| compound | symmetry | system | experiment | method | remark | result |
|---|---|---|---|---|---|---|
| Ge2 Sb1 Sc1 Te5 | P3m1, No. 156 | (0001) in-plane biaxial strain of +1.2% | - | LDA | doubtful: the gap is so narrow that the bands may be inverted | hole conductivity effective mass (directional harmonic mean) 0.070 m₀ |
| P4 Sr3 | Fdd2, No. 43 | - | - | PBE | - | hole conductivity effective mass (directional harmonic mean) 1.220 m₀ |
| Ge1 O6 Si2 | C2, No. 5 | +2.4% uniaxial deformation along [100], cell otherwise fixed | - | HSE06 | - | calculated smallest direct gap 6.610 eV |
| Co1 Fe2 Pt1 | Pmmm, No. 47 | - | - | PBE | - | calculated band-gap energy 0.00 eV |
| Ge1 N8 Si4 Zr1 | I-4, No. 82 | (001) in-plane biaxial strain of -0.8% | - | GFN1-xTB (tight binding) | - | cell volume per atom 11.2 Å3/atom |
| ordered W0.8Mo0.2N | P-6m2, No. 187 | (0001) in-plane biaxial strain of -2% | - | LAK | - | calculated band-gap energy 0.00 eV |
| A15 V3Sn | - | (001) in-plane biaxial strain of +1.5% | unstrained V3Sn (Pm-3n): volume 15.23 Å³/atom (diffraction) | PBE | - | cell volume per atom 15.5 Å3/atom |
| gamma-Ge3N4 | - | (111) in-plane biaxial strain of -1% | - | HSE06@PBE | - | calculated band-gap energy 3.41 eV |
| Li4C2PN3 | Amm2 | -1.2% uniaxial strain along [001] | - | PBEsol | - | ΔE vs. the undeformed cell 0.325 meV per atom; axial stress under uniaxial loading (tensile positive) -0.574 GPa |
| rock-salt ScN | - | (001) in-plane biaxial strain of -0.75% | ScN (Fm-3m): highest zone-centre phonon 340.7 cm⁻¹ (film, spectroscopic ellipsometry) | PET-MAD-S 1.6 (machine-learned potential) | without LO-TO splitting | maximum zone-center phonon frequency (no LO-TO splitting) 387 1/cm |
| Sb2 Sr1 Zn2 | P-3m1, No. 164 | at 2 GPa | - | PBEsol | - | dilatation ΔV/V -3.741 % |
| Bi2 Se3 | Pnma, No. 62 | at 3 GPa | Bi2 Se3 (Pnma): a = 11.83, b = 4.09, c = 11.62 Å (diffraction, on the paper's own axes); Bi2 Se3 (tetradymite, R-3m) at ambient pressure: density 7.51 g/cm³ | LDA | - | unit-cell edge length a 11.24 Å; cell length b 4.016 Å; c lattice constant 11.06 Å; D_calc 8.712 g cm⁻³; avg. NN distance rNN 2.785 Å; minimum first-shell distance around Bi 2.748 Å |